Simulation summary

Within HSE06, BiTiLa₂O₆ (space group R3, No. 146) is found to have a net magnetic moment μ of 0.10 μ_B/atom. Ni₂PdPtFe₄ (space group Pmm2, No. 25) (-4.5% biaxial strain in the (100) plane) was studied in PBEsol, where its net magnetic moment μ equals 1.58 μ_B/atom. Within PBEsol, holmium arsenide (space group Fm3̄m, No. 225) (-1.5% biaxial strain in the (110) plane) (remark: not the ground state) is found to have a net magnetic moment μ of 1.92 μ_B/atom. Ta5CrC6 (space group C2/m) was studied in PBEsol, where its net magnetic moment μ equals 0.15 μ_B/atom. L10 FePt (space group P4/mmm, No. 123) was studied in PBE, where its net magnetic moment μ equals 1.64 μ_B/atom. When it is measured, the net moment is 1.7 μB/atom. PtCo2Si3 (space group P4/mmm) was studied in PBE, where its net magnetic moment μ equals 0.14 μ_B/atom. MoMnTiO₇ (space group P1̄, No. 2) was studied in PBE+U, where its net magnetic moment μ equals 0.30 μ_B/atom. Within LDA, B2 CuTi is found to have a net magnetic moment μ of 0.23 μ_B/atom. Within PBE+U, Mn₂NaSi₃O₉ (space group P1̄, No. 2) is found to have a net magnetic moment μ of 0.60 μ_B/atom. Within PBE, RuPbBa₂O₆ (space group C2/m, No. 12) is found to have a net magnetic moment μ of 0.17 μ_B/atom. La3NiMnO8 (space group Cmcm) was studied in PBE+U, where its net magnetic moment μ equals 0.00 μ_B/atom. Within LDA, nickel is found to have a net magnetic moment μ of 0.60 μ_B/atom. In the lab, it shows a saturation moment per atom of 0.606 μB (extrapolated to 0 K).